DFT results

According to r²SCAN, Sc6Zn5Ge [Cmmm, No. 65] has a nearest-neighbour bond length d(Sc–Zn) of 2.78 Å and a nearest-neighbour bond length d(Sc–Ge) of 2.87 Å.

At the r²SCAN level, Ba(SeH)F [Amm2, No. 38] shows an average Bader volume of Ba of 26.5 Å3, an average Bader volume of H of 7.0 Å3, an average Bader volume of Se of 37.3 Å3 and an average Bader volume of F of 15.2 Å3.

At the r²SCAN level, Ba2Cu3AmO6 [P4/mmm] shows an abs(m_spin) on Am (SOC) of 5.15 μ_B.

According to r2SCAN + SOC, ordered Cs0.5Rb0.5CaSb [P4mm, No. 99] has a magnitude of the valence-band spin splitting of 0.00 meV and a spin-orbit-induced spin splitting in the conduction band of 0.00 meV.

At the r²SCAN level, ordered Ta0.5Nb1.5Ru3 [P2_1/m, No. 11] shows a calculated energy gap including spin-orbit interaction of 0.00 eV.

According to r²SCAN, Ti2RuIr [Fm-3m, No. 225] has a density of states at the Fermi level of 0.95 per eV per atom.

According to HSE06, FrK2As [Fm-3m] has a calculated lowest direct bandgap of 1.29 eV, a calculated energy gap including spin-orbit interaction of 1.17 eV and a calculated minimum direct band gap with spin-orbit coupling of 1.17 eV.

According to r²SCAN, zinc thioaluminate (ZnAl2S4) [P-42m, No. 111] has a calculated band gap Eg of 3.49 eV. Measurements on ZnAl2S4 (Fd-3m) find a band gap of 3.5 eV (single crystal, 300 K, optical absorption edge).

According to r²SCAN, Ba5Pd2Au [I4/mcm, No. 140] has a density of states at the Fermi level of 0.61 per eV per atom.

At the r²SCAN level, VRh4Ga3 [P4/mmm, No. 123] shows an EFG Vzz (Rh) of 1.57 ×10²¹ V/m² and an asymmetry parameter η of the Rh EFG tensor of 0.67.

According to HSE06, CaMnHf2N4 [Cmcm, No. 63] has a calculated band gap Eg of 0.70 eV.

According to r²SCAN, CeNi2Ge2 [I4/mmm, No. 139] has an interband contribution to ε2 at 0.5 eV of 71, an interband contribution to ε2 at 0.75 eV of 48, an interband contribution to ε2 at 1 eV of 29, an interband contribution to ε2 at 1.25 eV of 22, an interband contribution to ε2 at 1.5 eV of 17 and an interband contribution to ε2 at 2 eV of 11.

At the HSE06 level, BaMnCr2O8 [P-3m1, No. 164] shows a calculated lowest direct bandgap of 2.73 eV.

At the r2SCAN+rVV10 shifted to the HSE06 gap level, K4La3PuTe8 [R-3m] shows an ordinary-ray index of refraction at a wavelength of 589 nm of 2.70 and a refractive index for 589 nm light polarised parallel to the c-axis of 2.41.

According to r²SCAN, Ca2ScPd2 [P4/mbm, No. 127] has a 3d-projected electron count per Sc site in the occupied bands of 1.7, a mean energy of the filled scandium 3d states measured from the Fermi level of -1.52 eV, a 4d-projected electron count per Pd site in the occupied bands of 9.5 and a mean energy of the filled palladium 4d states measured from the Fermi level of -3.16 eV.

According to r2SCAN+U, InVO2 [C2/m, No. 12] has an elastic constant C46 of -7.9 GPa.